DFT results

[r2SCAN] NiAs-type AuSn(10-10) surface (remark: on (10−10), next to Au and Sn): H₂ dissociation barrier starting from the gas-phase molecule at the r2SCAN level = 1.127 eV, final-state energy for H₂ dissociation onto adjacent sites (r2SCAN) = 0.58 eV, r2SCAN transition-state energy for H₂ dissociation = 1.13 eV
[r2SCAN] Rb₂Ir₃O₈ (space group No. 12): formation enthalpy = -1.11 eV atom⁻¹
[r2SCAN+U] La18Ni12O41 (space group Cm), interstitial H: volume change on inserting one H atom = 7.4 Å^3, total magnetic moment of the cell with one extra H atom relative to the pristine cell = 0.05 Bohr magnetons
[r2SCAN] Sc₅SiS₄ (space group No. 87), boron at an interstitial site: binding energy for single-B insertion = -2.90 eV, volume change on inserting one B atom = 10.4 Å^3, total magnetic moment of the cell with one extra B atom relative to the pristine cell = 0.00 Bohr magnetons
[r2SCAN] Ba₂Ir₃O₈(100) surface (space group No. 12): specific surface energy = 0.69 J m⁻²
[r2SCAN] Ni₄Cu₃Al (space group No. 139): atomic volume = 11.1 Å³ per atom
[RPA, on RPBE's structures] Ti3AlC (space group Pm-3m), (100) surface, sites: 1: E_ads(H) from the RPA = -0.81 eV
[r2SCAN] BaZnO₂ (space group No. 63): magnetic moment = 0.00 Bohr magnetons per atom
[r2SCAN] Cu₁₁In₉(110) surface (space group No. 10): E_vac − EF = 4.29 eV
[r2SCAN+U] Ba₂GdCu₂CoO₇ (space group No. 47): magnetic moment = 0.00 Bohr magnetons per atom
[r2SCAN] CaAs₂P (space group No. 2): atomic volume = 22.4 Å³ per atom
[r2SCAN] Ni3RhGe2 (space group Pmc21): magnetic moment = 0.00 Bohr magnetons per atom
[r2SCAN+U] Li2FeAlO4 (space group C2221), (110) surface: specific surface energy = 1.24 J m⁻²
[HSE06] Ba2V2O7 (space group P-1): calculated minimum direct band gap = 5.17 eV, calculated Eg (with SOC) = 5.15 eV [experiment: band gap = 3.09 eV (powder, UV-visible absorption edge)]
[r2SCAN+rVV10] Hg₇Cd₁₆IrSe₁₆S₈ (space group No. 1): density ρ = 6.26 g/cm3, E_compound − E_competing phases = 87 meV/atom, cohesive energy of the solid = 2.63 eV atom⁻¹, density of states at the Fermi level = 0.00 per eV per atom
[r2SCAN] La₃Ru₂Sn₃ (space group No. 12): formation enthalpy = -0.68 eV atom⁻¹